Simulation summary

Task: estimate the MACE-MPA-0 (machine-learned potential) result for RbCsNa2SeS (Imm2).
Answer: bulk modulus 22 GPa

Q: What does EAM (force field) give for Zr2AgAl (P4/mmm) (+1% uniaxial strain along [110])?
A: The elastic strain energy is 0.140 meV per atom and the uniaxial stress (tension positive) is 0.227 GPa.

Q: What does r2SCAN give for ZnO (F-43m) (-2.4% uniaxial strain along [110], other dimensions held)?
A: The calculated energy gap is 1.13 eV.
Experiment gives unstrained ZnO (zinc blende, F-43m) a band gap of 3.27 eV.

Q: What does PBEsol give for rhombohedral Si₃C (No. 160) (at 7.5 GPa)?
A: The near-Fermi-level density of states (DOS, window half-width ≈ 0.2 eV) is 0.234 states/eV per atom, the mean Fermi velocity ⟨vF⟩ is 9.000 10⁵ m/s, the orientationally averaged unscreened plasma frequency is 6.362 eV, the bare in-plane plasma frequency ωp,ab is 6.562 eV, the unscreened plasma frequency along c is 5.942 eV and the orientationally averaged ρλ figure of merit is 11.71 10⁻¹⁶ Ω m².

Q: What does DD-PBE0 give for ScAlN2 (P3m1) (-2.25% uniaxial strain along [11-20], other dimensions held)?
A: The calculated direct gap Eg,dir is 4.461 eV.

Q: What does r2SCAN+rVV10 give for tetragonal Mg₂CdZn₂Te₅ (No. 119) (remark: doubtful: it includes the strain energy of another functional's geometry)?
A: The E_f is -0.71 eV per atom.

Task: estimate the HISS+SOC result for tetragonal PtRhB₂ (No. 119) (at 4.5 GPa).
Answer: near-Fermi-level density of states (DOS, window half-width ≈ 0.2 eV) 0.292 states/eV per atom and mean Fermi velocity ⟨vF⟩ 7.033 10⁵ m/s

Task: estimate the PBEsol result for TiWCAs (P-6m2).
Answer: average volume per atom 12.9 Å³ per atom

Q: What does AK13 give for tetragonal KLiO (No. 129)?
A: The calculated direct gap Eg,dir is 6.173 eV.

Task: estimate the r2SCAN result for cubic CuCoP (No. 216).
Answer: E_f -0.16 eV per atom

Task: estimate the CHGNet 0.3.0+D3(BJ) (machine-learned potential) result for tetragonal Y₂SiMoO₈ (No. 82) (remark: without LO-TO splitting).
Answer: maximum zone-center phonon frequency (no LO-TO splitting) 840 cm^-1

Task: estimate the r2SCAN result for Ti2PtPdSi2 (Pmn21).
Answer: unit-cell edge length a 3.785 Å, cell length b 6.346 Å, lattice parameter c 7.366 Å, ρ_calc 8.510 g cm⁻³ and average nearest-neighbor distance 2.479 Å

Q: What does PBEsol give for tetragonal Na₄Be₄AsP₃ (No. 107)?
A: The average volume per atom is 15.9 Å³ per atom.

Q: What does PBEsol give for monoclinic MgPb₂HgTe₄ (No. 10)?
A: The ρ_calc is 7.980 g cm⁻³, the average nearest-neighbor distance is 3.045 Å, the unit-cell edge length a is 7.616 Å, the cell length b is 4.374 Å, the lattice parameter c is 7.645 Å and the lattice parameter β (conventional cell) is 110.1 deg.

Q: What does LDA give for monoclinic Ca₂Mn₂Ge₂C (No. 12) (remark: doubtful: it includes the strain energy of another functional's geometry)?
A: The E_f is -0.33 eV per atom.

Task: estimate the r2SCAN result for tetragonal Ag₂ZnSiO₄ (No. 82).
Answer: E_f -1.60 eV per atom

Task: estimate the r2SCAN result for Cs2KLa3Te3Se3 (P1).
Answer: E_f -1.92 eV per atom

Task: estimate the r2SCAN+D3(BJ) result for monoclinic TiMoReS₆ (No. 8) (at 1.5 GPa).
Answer: near-Fermi-level density of states (DOS, window half-width ≈ 0.2 eV) 0.173 states/eV per atom

Q: What does OFR2 give for tetragonal Na₆S₂Se (No. 139)?
A: The calculated energy gap is 2.55 eV.

Q: What does r2SCAN+SOC give for RuB2 (Pmmn)?
A: The average volume per atom is 9.0 Å³ per atom.
Measurements on it find a volume of 8.97 Å³/atom (diffraction).

Q: What does GFN1-xTB (tight binding) give for cubic SnSi₇C₈ (No. 216) (remark: doubtful)?
A: The directionally averaged hole effective mass (harmonic mean) is 0.842 mₑ.

Q: What does PBEsol give for Ba2SrWO6 (Fm-3m)?
A: The average volume per atom is 15.7 Å³ per atom.

Q: What does HSE06 give for tetragonal ZnPbP₂ (No. 122)?
A: The calculated direct gap Eg,dir is 0.569 eV.

Q: What does rVV10 give for monoclinic V₄C₂AsP₃ (No. 6)?
A: The near-Fermi-level density of states (DOS, window half-width ≈ 0.4 eV) is 0.489 states/eV per atom and the maximum zone-centre phonon frequency ω_max of the modelled cell is 622.9 cm^-1.

Q: What does OFR2 give for tetragonal BaAu₃Si (No. 107)?
A: The average volume per atom is 22.0 Å³ per atom.

Task: estimate the r2SCAN result for tetragonal WGe₂ (No. 139) (+2% biaxial strain in the (001) plane, other dimensions held).
Answer: lowest Γ-point phonon frequency excluding acoustic modes (imaginary reported as negative) 147.8 cm^-1

Q: What does PBEsol give for orthorhombic InSnF₅ (No. 71) (remark: without LO-TO splitting)?
A: The maximum zone-center phonon frequency (no LO-TO splitting) is 556 cm^-1.

Q: What does MACE-MPA-0 (machine-learned potential) give for tetragonal BaRhGa (No. 129) (remark: doubtful: it relaxed to a cell whose proportions differ from the given one's by over 8%)?
A: The E_f is -0.58 eV per atom.

Q: What does PBEsol give for monoclinic LaY₃Te₄F₄ (No. 10)?
A: The Debye characteristic temperature from elastic data is 217.1 K.

Task: estimate the r2SCAN+D3(BJ) result for BaZnOS (P63mc).
Answer: average volume per atom 21.1 Å³ per atom
As measured, BaZnOS (Cmcm) has a volume of 19.47 Å³/atom (240 K, diffraction).

Task: estimate the SevenNet-0 (machine-learned potential) result for Mn3AuN (P-4m2) (remark: doubtful).
Answer: average volume per atom 12.3 Å³ per atom

Q: What does PET-OMat-S (machine-learned potential) give for PdPtTe2 (Pmmm) (remark: without LO-TO splitting)?
A: The maximum zone-center phonon frequency (no LO-TO splitting) is 212 cm^-1.